First-principles data

orthorhombic Si2GeO6 (space group C222, #21), +2% biaxial strain in the (001) plane; rigid-ion Morse (force field); atomic volume 15.1 Å3/atom
monoclinic Al2GaN3 (space group Cm, #8), -0.5% biaxial strain in the (001) plane; MACE-MPA-0 (machine-learned potential); atomic volume 11.0 Å3/atom
monoclinic W3NbSe6Te2 (space group Pm, #6), +0.8% uniaxial strain along [010]; PBE+D3(BJ); atomic volume 21.4 Å3/atom
L12 Ni3Fe (space group Pm-3m); DFT-PBE; atomic volume 11.1 Å3/atom; vs experimental value: volume = 11.14 Å³/atom (diffraction)
tetrataenite (FeNi), +1% biaxial strain in the (001) plane; EAM (force field); atomic volume 10.4 Å3/atom; vs experimental value: unstrained FeNi (P4/mmm): volume = 11.49 Å³/atom (diffraction)
tetragonal Zn3Mn (space group P4/mmm, #123), +0.8% biaxial strain in the (001) plane; DFT-PBE; atomic volume 13.9 Å3/atom; vs experimental value: unstrained Zn3Mn (Pm-3m): volume = 14.38 Å³/atom (diffraction)
cubic Co4GdMg (space group F-43m, #216); PET-OMat-S (machine-learned potential) (remark: not the ground state); atomic volume 14.5 Å3/atom
AlGa3N4 (space group Pm-3m); GFN1-xTB (tight binding); atomic volume 10.9 Å3/atom
trigonal ordered HfS0.75Se0.25Te (space group P3m1, #156); rev-vdW-DF2; atomic volume 26.7 Å3/atom
tetragonal silver niobate; DFT-PBE; atomic volume 12.4 Å3/atom; vs experimental value: AgNbO3 (Pbcm): volume = 12.15 Å³/atom (292 K, diffraction)
full-Heusler SnMnNi2, +1.6% biaxial strain in the (111) plane; DFT (LDA); atomic volume 13.1 Å3/atom; vs experimental value: unstrained SnMnNi2 (Fm-3m): volume = 13.91 Å³/atom (diffraction)
tetragonal Pb2LuAsO6 (space group P4/mmm, #123), at 5 GPa; PET-MAD-S 1.6 (machine-learned potential); atomic volume 12.9 Å3/atom
trigonal ordered W0.25Mo0.75N (space group P-3m1, #164), +2% biaxial strain in the (0001) plane; DFT-PBE; atomic volume 10.4 Å3/atom
tetragonal WGeSi (space group I4mm, #107), -0.75% biaxial strain in the (001) plane; LAK; atomic volume 14.2 Å3/atom
MnP-type NiSi (space group Pnma), -0.5% biaxial strain in the (001) plane; SevenNet-l3i5 (machine-learned potential); atomic volume 12.2 Å3/atom; vs experimental value: unstrained NiSi (Pnma): volume = 12.09 Å³/atom (diffraction)
monoclinic Ti2WHfSi4 (space group Pm, #6), +1% biaxial strain in the (010) plane; DFT-PBE; atomic volume 15.4 Å3/atom
tetragonal Ni3Co4Mn (space group P-4m2, #115), -1% uniaxial strain along [001]; DFT-PBEsol; atomic volume 10.6 Å3/atom
trigonal Ge2SbBiTe5 (space group P3m1, #156); rev-vdW-DF2; atomic volume 30.7 Å3/atom
Ga3B2N5 (space group I-4m2); LAK; atomic volume 9.2 Å3/atom
fcc titanium; GFN1-xTB (tight binding); atomic volume 18.3 Å3/atom; vs experimental value: Ti (P63/mmc): volume = 17.66 Å³/atom (diffraction)
orthorhombic W4Ti (space group Fmmm, #69), -1.6% biaxial strain in the (001) plane; EAM (force field); atomic volume 15.9 Å3/atom
Hf4ZrC2N3 (space group Imm2), +3% biaxial strain in the (001) plane; DFT-PBE; atomic volume 12.7 Å3/atom
wurtzite indium nitride (space group P63mc, #186); DFT (r2SCAN); atomic volume 15.6 Å3/atom; vs experimental value: volume = 15.39 Å³/atom (diffraction)
RuCo6Ni (space group Pm), -1.5% uniaxial strain along [001]; DFT-PBEsol; atomic volume 10.7 Å3/atom
rhombohedral Au2In5Sb7 (space group R3m, #160); DFT-PBE; atomic volume 34.8 Å3/atom
monoclinic NbTaScLuO8 (space group P2, #3), +1.5% biaxial strain in the (010) plane; DFT-PBE; atomic volume 12.4 Å3/atom
rhombohedral Al4NPSb2 (space group R3m, #160), at 1 GPa; DFT (r2SCAN); atomic volume 21.7 Å3/atom
WMoS4 (space group Cm), -3.6% biaxial strain in the (100) plane; GFN1-xTB (tight binding); atomic volume 16.2 Å3/atom
trigonal ordered W0.25Mo0.75Se0.5Te1.5 (space group P3m1, #156); rVV10; atomic volume 25.2 Å3/atom
rhombohedral Pt3InAgO8 (space group R3m, #160); MACE-MPA-0+D3(BJ) (machine-learned potential); atomic volume 12.9 Å3/atom
rhombohedral silver bismuth sulfide (space group R-3m, #166); DFT-PBE; atomic volume 22.6 Å3/atom; vs experimental value: AgBiS2 (P-3m1): volume = 22.79 Å³/atom (diffraction)
hexagonal W3Ta2CN4 (space group P-6m2, #187), +2% biaxial strain in the (11-20) plane; PET-OMat-S (machine-learned potential); atomic volume 11.0 Å3/atom